First-principles data

As measured, Sr2VO4 (I4/mmm) has a volume of 13.22 Å³/atom (diffraction). When α-Sr2VO4 is calculated with DFT (PBEsol), the V/N is 12.9 Å3/atom.
When Ti2SiMoC4 (C2/m) is calculated with PET-OMat-S (machine-learned potential) (remark: without LO-TO splitting), the highest Γ-point phonon frequency is 712 cm⁻¹.